Simulation summary

fcc Ca (No. 225) (+1.5% uniaxial strain along [111]) was studied in WC, where its density of states within about 0.2 eV of the Fermi level equals 1.281 states/eV per atom, its mean Fermi velocity equals 3.834 10⁵ m/s, its Drude plasma energy (mean over directions) equals 4.341 eV, its Drude plasma energy (in the basal plane) equals 4.360 eV, its Drude plasma energy (along c) equals 4.303 eV and its resistivity times mean free path, ρλ (mean over directions) equals 11.85 10⁻¹⁶ Ω m².
AuInTe4 (No. 12) (-3% biaxial strain in the (001) plane) was studied in PBEsol (remark: doubtful), where its volume equals 27.0 Å³/atom.
Al4Ir2Ti (No. 166) was studied in PET-OMAD-S (machine-learned potential), where its lowest optical phonon at the zone centre (negative if imaginary) equals 85.83 cm⁻¹.
AsMg2N3 (No. 36) was studied in HSE06, where its calculated band gap equals 4.10 eV.
Within r2SCAN+D3(BJ), Lu2S3 (No. 62) is found to have a lowest optical phonon at the zone centre (negative if imaginary) of 47.25 cm⁻¹.
CdPb4S3Se2 (No. 107) (+2.25% biaxial strain in the (110) plane, other dimensions held) was studied in HSE06, where its calculated smallest direct gap equals 1.263 eV, its energy relative to the unstrained cell equals 8.396 meV/atom and its mean in-plane stress, positive in tension equals 2.000 GPa.
Within SevenNet-0 (machine-learned potential), AsCsF6Rb2 (No. 146) is found to have a volume of 21.7 Å³/atom.
Within rVV10, Nb2S (No. 129) (+1% uniaxial strain along [110]) is found to have a volume of 18.0 Å³/atom.
AlBaGeZn2 (No. 107) (on the lattice of BaZn2GeSi) was studied in PBEsol, where its resistivity times mean free path, ρλ (along c) equals 15.61 10⁻¹⁶ Ω m².
Within MACE-MPA-0+D3(BJ) (machine-learned potential), Br6K2LaRb (No. 146) is found to have an elastic constant C44 of 3.47 GPa, a Poisson's ratio (Hill average) of 0.375, a longitudinal speed of sound in a polycrystal of 2.310 km/s, a transverse speed of sound in a polycrystal of 1.034 km/s and an elastic Debye temperature of 100.9 K.
Within GW (G0W0@PBEsol), LaNbO4 (No. 88) is found to have a calculated band gap of 6.08 eV. Experiment gives LaNbO4 (monoclinic fergusonite, C2/c) a band gap of 4.35 eV (powder, UV-vis diffuse reflectance).
Within rev-vdW-DF2, Lu3O4ScSe3 (No. 38) (remark: doubtful: the k-mesh, or the interpolation on it, may be too coarse) is found to have a calculated band gap of 0.52 eV.
Within PBE0, AlB2N3 (No. 8) (-3% uniaxial strain along [100], other dimensions held) is found to have a calculated smallest direct gap of 5.402 eV.
LuS4Ta (No. 15) was studied in BEEF-vdW, where its hole mass (harmonic mean over directions) equals 0.422 m_e.
Al2CaF2O8Si2Sr (No. 5) was studied in r2SCAN+D3(BJ)-ATM, where its formation energy equals -3.45 eV/atom.
Hg6S2Se5Zn (No. 160) (on the lattice of Cd6ZnS2Se5) was studied in PBEsol (remark: without LO-TO splitting), where its highest zone-center phonon equals 268 cm-1.
stannite-type Cu2GeTe4Zn (-4.5% uniaxial strain along [110]) was studied in PBEsol, where its lowest optical phonon at the zone centre (negative if imaginary) equals 49.65 cm⁻¹.
Au4PdY (No. 160) was studied in MACE-MPA-0 (machine-learned potential), where its formation energy equals -0.53 eV/atom.
Within BEEF-vdW, SnFe2I6 (C2/m) is found to have a calculated band gap of 0.00 eV.
Nb2Pd (No. 69) (-0.5% biaxial strain in the (100) plane) was studied in r²SCAN, where its lowest optical phonon at the zone centre (negative if imaginary) equals 89.81 cm⁻¹.
Within LDA, NiPd (No. 221) (remark: doubtful; without LO-TO splitting) is found to have a highest zone-center phonon of 240 cm-1.
WCu (P63/mmc) (on the lattice of NbCu) was studied in HSE06, where its calculated band gap equals 0.00 eV.
Within PBEsol, Al2Pt3Sc (No. 123) is found to have a lowest optical phonon at the zone centre (negative if imaginary) of 63.25 cm⁻¹.
CaLi2Sb2Zn (No. 115) was studied in LDA (remark: doubtful: it includes the strain energy of another functional's geometry), where its formation energy equals -0.53 eV/atom.
BeSSeTe2Zn3 (No. 25) was studied in optB88-vdW, where its hole mass (harmonic mean over directions) equals 0.251 m_e and its energy of mixing from BeZn3SeTe3 and BeZn3SeS3 in the Pmm2 structure equals 34.31 meV/atom.
Within PBEsol, Na2PbCl6 (P-3m1) (remark: doubtful: two programs disagree under PBEsol) is found to have a volume of 32.4 Å³/atom.
Within SCAN, CTi4 (No. 221) is found to have a volume of 15.0 Å³/atom.
PbSSeZn (No. 186) was studied in PET-MAD-S 1.6 (machine-learned potential), where its volume equals 28.3 Å³/atom.
CaSe3Sn (No. 62) was studied in r2SCAN+D3(BJ) (remark: without LO-TO splitting), where its highest zone-center phonon equals 229 cm-1.
CsH2N (Cm) (+2% biaxial strain in the (100) plane, other dimensions held) was studied in HSE06 (remark: without LO-TO splitting), where its highest zone-center phonon equals 3473 cm-1.
Within r²SCAN, Ga2Se5 (No. 87) is found to have a mean electronic relative permittivity of 9.169 and a long-wavelength refractive index (mean over directions) of 3.028.
AgPd3 (No. 221) (-0.75% biaxial strain in the (001) plane) was studied in r²SCAN (remark: without LO-TO splitting), where its highest zone-center phonon equals 212 cm-1.